Relaxed structures from a DFT study of Br on O's site in MoO3 (Pnma)

They can include metastable forms and reference structures, such as a clean host or a free molecule. Learned potentials proposed many of the starting structures, and made any amorphous part.

A periodic cell (BrMo32O95, charge -1), relaxed in r2SCAN+rVV10 with forces of up to 0.30 eV/Å left:
128
Lattice="0 7.3568 -7.8071 0 -7.3568 -7.8071 -13.7642 0 0" pbc="T T T"
Mo -5.379 0.919 -13.972
O -3.723 0.919 -13.798
O -5.897 -0.921 -13.669
O -1.309 -0.913 -13.743
O -7.739 0.918 -13.663
O -12.641 0.921 -13.609
O -9.888 -1 -13.479
Mo -8.231 -0.941 -13.355
Mo -1.493 -0.923 -12.012
Mo -1.494 2.761 -12.012
O -5.574 -2.751 -11.791
O -3.151 -0.916 -11.823
O -5.601 0.92 -11.792
O -3.151 2.754 -11.822
O -0.983 -2.756 -11.714
O -12.945 -0.899 -11.669
O -0.968 0.919 -11.714
O -12.945 2.737 -11.668
O -10.704 -2.745 -11.588
O -8.001 -0.912 -11.62
O -10.735 0.918 -11.628
O -8.001 2.748 -11.62
Mo -12.362 -2.757 -11.46
Mo -12.388 0.919 -11.383
Mo -5.357 -2.747 -10.065
Mo -5.359 0.92 -10.067
Mo -5.358 4.585 -10.066
O -3.7 -2.749 -9.883
O -3.703 0.919 -9.911
O -3.701 4.587 -9.884
O -5.886 -4.592 -9.771
O -1.332 -4.581 -9.828
O -7.664 -2.733 -9.763
O -5.881 -0.911 -9.756
O -1.274 -0.903 -9.827
O -5.88 2.75 -9.753
O -1.275 2.738 -9.828
O -7.665 4.569 -9.765
O -9.86 -4.469 -9.72
O -12.587 -2.753 -9.684
O -7.723 0.918 -9.734
O -12.587 4.594 -9.684
O -9.921 -0.93 -9.641
O -12.535 0.918 -9.636
O -9.921 2.768 -9.637
Mo -8.213 -4.566 -9.507
Mo -8.266 -0.917 -9.471
Mo -8.266 2.753 -9.471
Mo -1.55 -4.552 -8.11
Mo -1.503 -0.896 -8.105
Mo -1.503 2.733 -8.106
Mo -1.549 6.388 -8.11
O -5.604 -6.44 -7.891
O -3.209 -4.589 -7.925
O -5.584 -2.755 -7.889
O -3.162 -0.873 -7.939
O -5.589 0.918 -7.888
O -3.162 2.71 -7.939
O -5.584 4.596 -7.889
O -3.208 6.425 -7.924
O -1.021 -6.438 -7.824
O -13.056 -4.58 -7.799
O -8.034 -4.569 -7.754
O -1.033 -2.737 -7.801
O -12.906 -0.911 -7.756
O -0.95 0.919 -7.786
O -12.906 2.748 -7.758
O -1.032 4.573 -7.801
O -13.055 6.417 -7.797
O -8.033 6.404 -7.753
Br -10.36 -6.436 -7.738
O -10.717 -2.812 -7.673
O -8.056 -0.932 -7.728
O -8.053 2.769 -7.727
O -10.715 4.646 -7.673
Mo -12.375 -2.76 -7.55
O -10.671 0.92 -7.636
Mo -12.374 4.597 -7.55
Mo -12.688 -6.438 -7.526
Mo -12.331 0.919 -7.491
Mo -5.367 -2.752 -6.163
Mo -5.368 0.919 -6.162
Mo -5.367 4.591 -6.164
O -3.71 -2.751 -5.988
O -3.713 0.919 -5.985
O -3.71 4.588 -5.987
O -5.898 -4.597 -5.866
O -1.31 -4.608 -5.935
O -5.89 -0.917 -5.863
O -1.271 -0.91 -5.931
O -7.73 0.918 -5.86
O -1.271 2.746 -5.931
O -5.89 2.756 -5.866
O -12.601 -2.768 -5.773
O -7.69 -2.753 -5.844
O -12.6 4.604 -5.773
O -7.69 4.59 -5.843
O -9.887 -4.518 -5.673
O -9.93 -0.927 -5.697
O -12.55 0.92 -5.734
O -9.931 2.766 -5.702
Mo -8.271 -0.918 -5.58
Mo -8.271 2.754 -5.581
Mo -8.23 -4.58 -5.548
Mo -1.49 -0.917 -4.209
Mo -1.49 2.755 -4.208
O -5.574 -2.771 -3.984
O -3.15 -0.918 -4.042
O -5.596 0.92 -3.988
O -3.15 2.755 -4.041
O -0.983 -2.762 -3.907
O -0.986 0.919 -3.89
O -10.704 -2.773 -3.781
O -12.931 -0.914 -3.849
O -7.997 -0.927 -3.848
O -12.931 2.752 -3.847
O -7.999 2.763 -3.849
Mo -12.361 -2.761 -3.653
O -10.693 0.919 -3.681
Mo -12.36 0.919 -3.609
Mo -5.377 0.919 -2.262
O -3.721 0.917 -2.085
O -5.887 -0.926 -1.967
O -1.332 -0.94 -2.021
O -7.724 0.918 -1.952
O -9.861 -1.049 -1.912
O -12.643 0.917 -1.851
Mo -8.214 -0.954 -1.698

A periodic cell (BrMo32O95, charge -3), relaxed in r2SCAN+rVV10 with forces of up to 0.19 eV/Å left:
128
Lattice="0 7.3568 -7.8071 0 -7.3568 -7.8071 -13.7642 0 0" pbc="T T T"
Mo -5.4 0.922 -13.958
O -3.742 0.921 -13.785
O -5.903 -0.919 -13.66
O -1.327 -0.929 -13.739
O -12.656 0.923 -13.616
O -7.732 0.921 -13.635
O -9.922 -0.989 -13.505
Mo -8.258 -0.937 -13.416
Mo -1.523 -0.923 -11.911
Mo -1.523 2.761 -11.911
O -5.593 -2.75 -11.776
O -0.944 -2.761 -11.76
O -3.185 -0.916 -11.816
O -5.615 0.923 -11.779
O -0.918 0.919 -11.776
O -3.185 2.755 -11.816
O -12.9 -0.912 -11.708
O -10.753 0.92 -11.659
O -12.9 2.752 -11.704
O -10.726 -2.737 -11.61
O -8.042 -0.912 -11.633
O -8.042 2.755 -11.634
Mo -12.381 -2.756 -11.428
Mo -12.404 0.919 -11.395
Mo -5.381 -2.745 -10.051
Mo -5.383 0.922 -10.053
Mo -5.381 4.589 -10.051
O -3.724 -2.744 -9.868
O -3.727 0.921 -9.889
O -3.724 4.585 -9.868
O -5.896 -4.59 -9.759
O -1.333 -4.59 -9.806
O -1.303 -0.9 -9.826
O -1.303 2.739 -9.826
O -9.902 -4.466 -9.737
O -12.588 -2.753 -9.693
O -7.669 -2.731 -9.726
O -9.955 -0.926 -9.655
O -5.892 -0.909 -9.748
O -12.546 0.918 -9.667
O -7.722 0.922 -9.709
O -9.955 2.769 -9.655
O -5.892 2.753 -9.744
O -12.588 4.599 -9.693
O -7.669 4.575 -9.728
Mo -8.246 -4.562 -9.57
Mo -8.294 -0.911 -9.529
Mo -8.293 2.756 -9.53
Mo -1.577 -4.545 -8.002
Mo -1.53 -0.895 -8.012
Mo -1.529 2.734 -8.012
Mo -1.576 6.385 -8.002
O -5.622 -6.437 -7.875
O -3.24 -4.562 -7.916
O -5.598 -2.751 -7.873
O -0.978 -2.732 -7.856
O -3.192 -0.882 -7.92
O -5.604 0.919 -7.873
O -3.191 2.722 -7.92
O -5.598 4.596 -7.873
O -0.977 4.572 -7.857
O -3.239 6.403 -7.916
Br -10.393 -6.436 -7.777
O -0.963 -6.436 -7.848
O -12.982 -4.575 -7.817
O -8.072 -4.574 -7.764
O -12.862 -0.916 -7.799
O -0.899 0.92 -7.847
O -12.863 2.755 -7.802
O -12.982 6.415 -7.812
O -8.073 6.417 -7.765
O -10.73 -2.81 -7.689
O -8.088 -0.921 -7.736
O -10.688 0.923 -7.679
O -8.088 2.765 -7.736
O -10.731 4.648 -7.689
Mo -12.708 -6.437 -7.518
Mo -12.388 -2.752 -7.522
Mo -12.347 0.92 -7.501
Mo -12.388 4.59 -7.522
Mo -5.388 -2.749 -6.148
Mo -5.392 0.922 -6.146
Mo -5.388 4.593 -6.148
O -3.732 -2.746 -5.965
O -3.737 0.92 -5.96
O -3.732 4.586 -5.966
O -5.903 -4.594 -5.856
O -1.326 -4.588 -5.931
O -5.899 -0.915 -5.85
O -1.301 -0.901 -5.918
O -1.301 2.742 -5.918
O -5.899 2.759 -5.854
O -12.603 -2.764 -5.789
O -7.693 -2.749 -5.819
O -12.555 0.922 -5.771
O -7.725 0.922 -5.822
O -12.603 4.6 -5.789
O -7.692 4.594 -5.819
O -9.922 -4.525 -5.698
O -9.962 -0.919 -5.724
O -9.963 2.764 -5.725
Mo -8.258 -4.576 -5.61
Mo -8.297 -0.914 -5.641
Mo -8.298 2.759 -5.642
Mo -1.52 -0.917 -4.109
Mo -1.52 2.756 -4.109
O -5.593 -2.767 -3.969
O -0.944 -2.756 -3.953
O -3.183 -0.917 -4.013
O -5.611 0.922 -3.97
O -3.183 2.757 -4.014
O -12.882 -0.92 -3.899
O -8.036 -0.929 -3.855
O -0.93 0.92 -3.936
O -12.881 2.759 -3.894
O -8.037 2.772 -3.855
O -10.725 -2.775 -3.804
O -10.715 0.92 -3.721
Mo -12.381 -2.761 -3.621
Mo -12.382 0.919 -3.607
Mo -5.399 0.922 -2.245
O -3.743 0.921 -2.061
O -5.896 -0.923 -1.955
O -1.332 -0.926 -1.999
O -9.903 -1.048 -1.932
O -12.65 0.918 -1.881
O -7.732 0.922 -1.93
Mo -8.246 -0.951 -1.763

A periodic cell (BrMo32O95, charge -2, atomic moments summing to 0.9 μB), relaxed in r2SCAN+rVV10 with forces of up to 0.25 eV/Å left:
128
Lattice="0 7.3568 -7.8071 0 -7.3568 -7.8071 -13.7642 0 0" pbc="T T T"
Mo -5.379 0.919 -13.963
O -3.722 0.919 -13.78
O -5.884 -0.921 -13.663
O -1.319 -0.915 -13.734
O -12.631 0.919 -13.648
O -7.722 0.918 -13.644
O -9.892 -1.012 -13.482
Mo -8.233 -0.944 -13.383
Mo -1.498 -0.923 -12.004
Mo -1.498 2.761 -12.004
O -5.563 -2.752 -11.783
O -3.156 -0.917 -11.808
O -5.593 0.92 -11.783
O -3.156 2.754 -11.808
O -0.999 -2.756 -11.706
O -12.964 -0.897 -11.665
O -0.983 0.919 -11.711
O -12.963 2.734 -11.664
O -10.707 -2.75 -11.596
O -8.005 -0.913 -11.626
O -10.738 0.918 -11.643
O -8.006 2.75 -11.626
Mo -12.364 -2.759 -11.506
Mo -12.392 0.919 -11.414
Mo -5.355 -2.748 -10.058
Mo -5.357 0.92 -10.059
Mo -5.355 4.586 -10.058
O -3.697 -2.751 -9.868
O -3.698 0.919 -9.898
O -3.697 4.588 -9.868
O -5.871 -4.592 -9.764
O -1.339 -4.585 -9.817
O -5.864 -0.913 -9.751
O -1.282 -0.902 -9.815
O -1.282 2.737 -9.816
O -9.868 -4.476 -9.729
O -12.591 -2.746 -9.686
O -7.65 -2.733 -9.744
O -7.698 0.919 -9.718
O -5.865 2.751 -9.747
O -12.591 4.585 -9.686
O -7.65 4.57 -9.744
O -9.924 -0.923 -9.645
O -12.541 0.917 -9.648
O -9.923 2.761 -9.643
Mo -8.217 -4.565 -9.542
Mo -8.266 -0.914 -9.501
Mo -8.266 2.752 -9.501
Mo -1.556 -4.558 -8.099
Mo -1.507 -0.898 -8.094
Mo -1.506 2.735 -8.094
Mo -1.555 6.395 -8.098
O -5.594 -6.44 -7.882
O -3.215 -4.598 -7.914
O -5.577 -2.756 -7.88
O -3.167 -0.877 -7.924
O -5.575 0.917 -7.879
O -3.166 2.713 -7.924
O -5.577 4.597 -7.881
O -3.215 6.434 -7.914
O -1.03 -6.438 -7.813
O -13.06 -4.589 -7.79
O -8.042 -4.575 -7.764
O -1.047 -2.742 -7.795
O -0.965 0.919 -7.777
O -1.046 4.578 -7.796
O -13.06 6.426 -7.788
O -8.042 6.412 -7.764
Br -10.338 -6.437 -7.722
O -10.718 -2.8 -7.687
O -12.928 -0.908 -7.736
O -8.054 -0.927 -7.732
O -12.928 2.745 -7.737
O -8.053 2.764 -7.731
O -10.718 4.635 -7.687
Mo -12.659 -6.438 -7.595
Mo -12.377 -2.755 -7.6
O -10.677 0.92 -7.646
Mo -12.377 4.592 -7.6
Mo -12.336 0.919 -7.52
Mo -5.363 -2.753 -6.156
Mo -5.364 0.919 -6.153
Mo -5.363 4.593 -6.156
O -3.704 -2.755 -5.978
O -3.708 0.918 -5.967
O -3.704 4.592 -5.978
O -5.884 -4.597 -5.86
O -1.318 -4.605 -5.926
O -5.871 -0.919 -5.856
O -1.28 -0.912 -5.918
O -1.278 2.748 -5.918
O -5.871 2.758 -5.86
O -12.6 -2.768 -5.781
O -7.671 -2.754 -5.83
O -7.703 0.919 -5.839
O -12.6 4.603 -5.781
O -7.671 4.591 -5.83
O -9.892 -4.507 -5.676
O -9.931 -0.925 -5.709
O -12.551 0.919 -5.73
O -9.931 2.764 -5.711
Mo -8.233 -4.576 -5.576
Mo -8.27 -0.917 -5.614
Mo -8.27 2.754 -5.615
Mo -1.496 -0.917 -4.195
Mo -1.496 2.756 -4.195
O -5.563 -2.772 -3.976
O -3.157 -0.922 -4.027
O -5.589 0.92 -3.979
O -3.157 2.759 -4.028
O -0.999 -2.762 -3.898
O -7.999 -0.928 -3.855
O -1.001 0.919 -3.882
O -7.999 2.765 -3.855
O -10.707 -2.766 -3.79
O -12.948 -0.915 -3.826
O -12.947 2.753 -3.825
Mo -12.364 -2.76 -3.699
Mo -12.354 0.919 -3.661
O -10.69 0.918 -3.701
Mo -5.374 0.92 -2.255
O -3.716 0.918 -2.076
O -5.871 -0.926 -1.962
O -1.338 -0.935 -2.01
O -9.867 -1.042 -1.923
O -7.704 0.919 -1.939
O -12.624 0.917 -1.846
Mo -8.216 -0.954 -1.735

A periodic cell (BrMo32O95, atomic moments summing to 0.9 μB), relaxed in r2SCAN+rVV10 with forces of up to 0.31 eV/Å left:
128
Lattice="0 7.3568 -7.8071 0 -7.3568 -7.8071 -13.7642 0 0" pbc="T T T"
Mo -5.397 0.921 -13.979
O -3.74 0.921 -13.812
O -5.918 -0.92 -13.672
O -1.307 -0.914 -13.747
O -7.771 0.92 -13.672
O -12.707 0.925 -13.554
O -9.906 -1.012 -13.447
Mo -8.25 -0.938 -13.341
Mo -1.507 -0.92 -12.018
Mo -1.507 2.765 -12.017
O -5.591 -2.752 -11.797
O -3.162 -0.918 -11.841
O -5.619 0.923 -11.8
O -3.162 2.76 -11.841
O -0.978 -2.755 -11.715
O -12.928 -0.908 -11.693
O -0.971 0.922 -11.71
O -12.926 2.751 -11.691
O -10.723 -2.742 -11.573
O -8 -0.911 -11.619
O -10.746 0.919 -11.612
O -8 2.752 -11.619
Mo -12.376 -2.755 -11.405
Mo -12.395 0.921 -11.366
Mo -5.372 -2.743 -10.073
Mo -5.374 0.922 -10.076
Mo -5.373 4.585 -10.074
O -3.715 -2.746 -9.894
O -3.717 0.922 -9.927
O -3.715 4.587 -9.895
O -5.906 -4.589 -9.771
O -1.324 -4.572 -9.839
O -7.685 -2.729 -9.784
O -5.899 -0.908 -9.759
O -1.274 -0.9 -9.836
O -7.75 0.921 -9.754
O -1.275 2.741 -9.838
O -5.899 2.75 -9.753
O -7.686 4.569 -9.783
O -9.862 -4.452 -9.729
O -12.599 -2.739 -9.676
O -12.599 4.587 -9.676
O -9.933 -0.93 -9.637
O -12.562 0.918 -9.64
O -9.933 2.772 -9.634
Mo -8.222 -4.565 -9.486
Mo -8.277 -0.916 -9.462
Mo -8.276 2.756 -9.461
Mo -1.548 -4.538 -8.12
Mo -1.517 -0.89 -8.114
Mo -1.516 2.732 -8.115
Mo -1.546 6.379 -8.121
O -3.174 -0.865 -7.955
O -3.173 2.708 -7.955
O -5.624 -6.44 -7.896
O -3.205 -4.583 -7.94
O -5.609 -2.75 -7.896
O -5.608 0.918 -7.895
O -5.608 4.598 -7.896
O -3.203 6.423 -7.941
O -1.022 -6.435 -7.827
O -13.042 -4.525 -7.822
O -1.037 -2.722 -7.797
O -12.893 -0.911 -7.791
O -0.944 0.921 -7.788
O -12.894 2.754 -7.794
O -1.035 4.563 -7.798
O -13.041 6.369 -7.817
O -8.046 6.397 -7.75
Br -10.423 -6.436 -7.732
O -8.046 -4.556 -7.749
O -10.724 -2.8 -7.655
O -8.065 -0.928 -7.733
O -8.064 2.77 -7.732
O -10.723 4.636 -7.656
O -10.688 0.924 -7.644
Mo -12.379 -2.757 -7.491
Mo -12.345 0.922 -7.471
Mo -12.379 4.599 -7.491
Mo -12.74 -6.434 -7.449
Mo -5.386 -2.75 -6.172
Mo -5.386 0.921 -6.17
Mo -5.386 4.593 -6.173
O -3.728 -2.745 -6.004
O -3.73 0.92 -5.993
O -3.728 4.589 -6.004
O -5.918 -4.594 -5.87
O -1.306 -4.601 -5.939
O -7.722 -2.747 -5.858
O -5.913 -0.915 -5.863
O -1.273 -0.904 -5.938
O -7.756 0.92 -5.881
O -1.272 2.747 -5.938
O -5.913 2.757 -5.869
O -7.721 4.588 -5.858
O -12.611 -2.758 -5.756
O -12.61 4.598 -5.756
O -9.944 -0.922 -5.69
O -12.566 0.923 -5.744
O -9.944 2.765 -5.693
O -9.906 -4.503 -5.64
Mo -8.282 -0.915 -5.565
Mo -8.282 2.755 -5.566
Mo -8.25 -4.579 -5.533
Mo -1.504 -0.915 -4.216
Mo -1.504 2.759 -4.215
O -3.161 -0.918 -4.054
O -3.161 2.76 -4.055
O -5.592 -2.77 -3.991
O -5.617 0.923 -3.992
O -0.978 -2.757 -3.908
O -12.915 -0.916 -3.886
O -8.004 -0.918 -3.85
O -0.983 0.922 -3.895
O -12.914 2.759 -3.884
O -8.004 2.759 -3.851
O -10.722 -2.768 -3.767
O -10.719 0.921 -3.666
Mo -12.376 -2.759 -3.598
Mo -12.384 0.921 -3.564
Mo -5.392 0.921 -2.268
O -3.735 0.921 -2.097
O -5.907 -0.926 -1.97
O -1.321 -0.941 -2.032
O -7.744 0.921 -1.961
O -9.863 -1.062 -1.923
O -12.689 0.92 -1.854
Mo -8.222 -0.951 -1.68

A periodic cell (BrMo32O95, charge -5), relaxed in r2SCAN+rVV10 with forces of up to 0.25 eV/Å left:
128
Lattice="0 7.3568 -7.8071 0 -7.3568 -7.8071 -13.7642 0 0" pbc="T T T"
Mo -5.397 0.921 -13.931
O -3.739 0.921 -13.762
O -5.898 -0.92 -13.659
O -1.344 -0.928 -13.721
O -12.623 0.923 -13.668
O -7.732 0.92 -13.624
O -9.926 -1.013 -13.514
Mo -8.266 -0.942 -13.46
Mo -1.523 -0.92 -11.893
Mo -1.522 2.761 -11.893
O -5.583 -2.751 -11.761
O -0.97 -2.758 -11.752
O -3.189 -0.911 -11.789
O -5.604 0.922 -11.762
O -0.94 0.921 -11.772
O -3.189 2.752 -11.789
O -12.93 -0.902 -11.685
O -10.739 0.922 -11.684
O -12.929 2.745 -11.683
O -10.709 -2.745 -11.627
O -8.045 -0.914 -11.643
O -8.045 2.754 -11.643
Mo -12.37 -2.755 -11.508
Mo -12.397 0.921 -11.449
Mo -5.375 -2.747 -10.024
Mo -5.377 0.921 -10.026
Mo -5.375 4.588 -10.024
O -3.72 0.921 -9.865
O -5.888 -4.591 -9.759
O -1.351 -4.588 -9.789
O -9.907 -4.469 -9.754
O -3.717 -2.745 -9.846
O -1.316 -0.897 -9.807
O -1.316 2.74 -9.807
O -3.717 4.586 -9.846
O -12.581 -2.741 -9.71
O -7.666 -2.732 -9.72
O -9.958 -0.921 -9.674
O -5.886 -0.911 -9.748
O -12.533 0.92 -9.685
O -7.714 0.92 -9.703
O -9.958 2.762 -9.674
O -5.886 2.752 -9.745
O -12.58 4.587 -9.71
O -7.666 4.573 -9.722
Mo -8.251 -4.563 -9.617
Mo -8.297 -0.913 -9.575
Mo -8.297 2.754 -9.576
Mo -1.579 -4.552 -7.983
Mo -1.529 -0.895 -7.991
Mo -1.529 2.737 -7.992
Mo -1.579 6.393 -7.983
O -5.615 -6.438 -7.86
O -3.246 -4.575 -7.889
O -5.587 -2.752 -7.858
O -3.195 -0.88 -7.892
O -5.592 0.919 -7.857
O -3.195 2.721 -7.892
O -5.587 4.596 -7.858
O -3.246 6.416 -7.89
Br -10.341 -6.437 -7.764
O -0.988 -6.436 -7.844
O -13.016 -4.578 -7.801
O -8.074 -4.574 -7.774
O -1.007 -2.734 -7.849
O -12.896 -0.909 -7.758
O -0.921 0.921 -7.837
O -12.897 2.752 -7.761
O -1.007 4.576 -7.849
O -13.016 6.421 -7.797
O -8.075 6.413 -7.774
O -10.718 -2.797 -7.714
O -8.09 -0.919 -7.745
O -10.681 0.924 -7.69
O -8.09 2.76 -7.744
O -10.718 4.638 -7.714
Mo -12.682 -6.436 -7.613
Mo -12.381 -2.752 -7.602
Mo -12.381 4.594 -7.602
Mo -12.344 0.922 -7.549
Mo -5.381 -2.751 -6.121
Mo -5.383 0.921 -6.119
Mo -5.381 4.593 -6.121
O -5.899 -4.595 -5.856
O -1.343 -4.587 -5.914
O -3.724 -2.748 -5.943
O -5.89 -0.916 -5.851
O -1.313 -0.901 -5.898
O -3.727 0.92 -5.939
O -1.313 2.745 -5.898
O -5.89 2.758 -5.855
O -3.723 4.588 -5.943
O -12.591 -2.762 -5.806
O -7.683 -2.75 -5.814
O -12.541 0.923 -5.766
O -7.717 0.92 -5.816
O -12.59 4.6 -5.806
O -7.682 4.59 -5.814
Mo -8.266 -4.574 -5.653
O -9.927 -4.503 -5.708
O -9.961 -0.923 -5.741
Mo -8.299 -0.916 -5.688
O -9.962 2.765 -5.742
Mo -8.3 2.756 -5.689
Mo -1.518 -0.915 -4.087
Mo -1.518 2.757 -4.087
O -5.583 -2.768 -3.954
O -3.185 -0.915 -3.986
O -5.6 0.921 -3.956
O -3.186 2.756 -3.987
O -0.97 -2.756 -3.945
O -8.035 -0.929 -3.864
O -0.951 0.921 -3.925
O -8.035 2.768 -3.864
O -10.709 -2.768 -3.821
O -12.912 -0.918 -3.846
O -12.911 2.761 -3.844
Mo -12.37 -2.758 -3.701
Mo -12.363 0.922 -3.681
O -10.694 0.921 -3.744
Mo -5.394 0.921 -2.219
O -5.889 -0.925 -1.956
O -1.35 -0.925 -1.981
O -3.738 0.92 -2.038
O -9.907 -1.045 -1.948
O -12.613 0.92 -1.877
O -7.723 0.92 -1.925
Mo -8.251 -0.953 -1.809

A periodic cell (BrMo32O95, charge -4, atomic moments summing to 0.9 μB), relaxed in r2SCAN+rVV10 with forces of up to 0.12 eV/Å left:
128
Lattice="0 7.3568 -7.8071 0 -7.3568 -7.8071 -13.7642 0 0" pbc="T T T"
Mo -5.41 0.923 -13.954
O -3.751 0.922 -13.779
O -5.9 -0.918 -13.656
O -1.325 -0.933 -13.736
O -12.662 0.922 -13.582
O -7.733 0.922 -13.625
O -9.933 -1.02 -13.49
Mo -8.272 -0.939 -13.443
Mo -1.519 -0.922 -11.912
Mo -1.519 2.758 -11.912
O -0.942 -2.762 -11.758
O -5.59 -2.747 -11.772
O -3.182 -0.914 -11.813
O -5.616 0.925 -11.775
O -0.92 0.918 -11.774
O -3.181 2.755 -11.815
O -12.894 -0.912 -11.709
O -12.893 2.749 -11.704
O -10.719 -2.742 -11.609
O -8.046 -0.907 -11.633
O -10.74 0.917 -11.65
O -8.045 2.752 -11.633
Mo -12.374 -2.758 -11.434
Mo -12.392 0.918 -11.396
Mo -5.384 -2.742 -10.047
Mo -5.388 0.924 -10.049
Mo -5.384 4.588 -10.048
O -3.725 -2.74 -9.86
O -3.73 0.922 -9.883
O -3.725 4.584 -9.862
O -5.887 -4.587 -9.757
O -1.336 -4.584 -9.811
O -9.9 -4.444 -9.756
O -1.303 -0.897 -9.826
O -1.303 2.732 -9.827
O -12.583 -2.743 -9.699
O -7.657 -2.728 -9.721
O -9.965 -0.929 -9.662
O -5.884 -0.907 -9.744
O -12.546 0.916 -9.668
O -7.717 0.923 -9.694
O -9.966 2.769 -9.663
O -5.884 2.753 -9.739
O -12.581 4.587 -9.7
O -7.658 4.574 -9.725
Mo -8.247 -4.56 -9.597
Mo -8.302 -0.911 -9.563
Mo -8.302 2.756 -9.563
Mo -1.564 -4.539 -8.007
Mo -1.527 -0.892 -8.014
Mo -1.527 2.73 -8.015
Mo -1.563 6.377 -8.009
O -5.624 -6.437 -7.873
O -0.976 -6.438 -7.859
O -3.229 -4.567 -7.907
O -5.598 -2.75 -7.871
O -0.991 -2.72 -7.856
O -3.19 -0.875 -7.916
O -5.605 0.92 -7.869
O -3.19 2.715 -7.917
O -5.598 4.6 -7.871
O -0.991 4.558 -7.858
O -3.228 6.409 -7.91
Br -10.387 -6.436 -7.778
O -8.075 -4.566 -7.769
O -13.009 -4.535 -7.828
O -12.863 -0.913 -7.803
O -0.895 0.919 -7.841
O -12.865 2.751 -7.808
O -13.008 6.374 -7.823
O -8.075 6.41 -7.77
O -10.722 -2.804 -7.691
O -8.1 -0.921 -7.738
O -10.689 0.924 -7.681
O -8.1 2.768 -7.738
O -10.723 4.639 -7.69
Mo -12.729 -6.437 -7.479
Mo -12.38 -2.761 -7.52
Mo -12.347 0.919 -7.497
Mo -12.38 4.597 -7.52
Mo -5.394 -2.748 -6.145
Mo -5.397 0.923 -6.142
Mo -5.394 4.596 -6.145
O -3.736 -2.744 -5.959
O -3.741 0.922 -5.955
O -3.736 4.588 -5.961
O -5.901 -4.593 -5.854
O -1.322 -4.588 -5.928
O -1.3 -0.901 -5.915
O -1.299 2.74 -5.916
O -5.893 2.761 -5.853
O -12.595 -2.757 -5.781
O -7.684 -2.749 -5.809
O -5.893 -0.914 -5.848
O -12.552 0.922 -5.766
O -7.719 0.923 -5.818
O -12.594 4.59 -5.781
O -7.683 4.594 -5.809
O -9.933 -4.497 -5.68
O -9.971 -0.92 -5.724
Mo -8.304 -0.913 -5.674
O -9.971 2.764 -5.725
Mo -8.304 2.759 -5.674
Mo -8.272 -4.573 -5.636
Mo -1.516 -0.919 -4.109
Mo -1.516 2.756 -4.109
O -5.591 -2.77 -3.966
O -0.942 -2.758 -3.951
O -3.18 -0.918 -4.012
O -5.608 0.925 -3.968
O -3.18 2.758 -4.013
O -12.881 -0.919 -3.893
O -8.034 -0.923 -3.863
O -0.933 0.919 -3.933
O -12.881 2.756 -3.89
O -8.034 2.77 -3.862
O -10.718 -2.774 -3.804
O -10.715 0.918 -3.708
Mo -12.374 -2.762 -3.627
Mo -12.382 0.918 -3.592
Mo -5.405 0.924 -2.242
O -3.748 0.922 -2.052
O -9.9 -1.068 -1.952
O -5.888 -0.924 -1.956
O -1.333 -0.935 -2.005
O -12.657 0.917 -1.873
O -7.716 0.923 -1.921
Mo -8.247 -0.952 -1.791
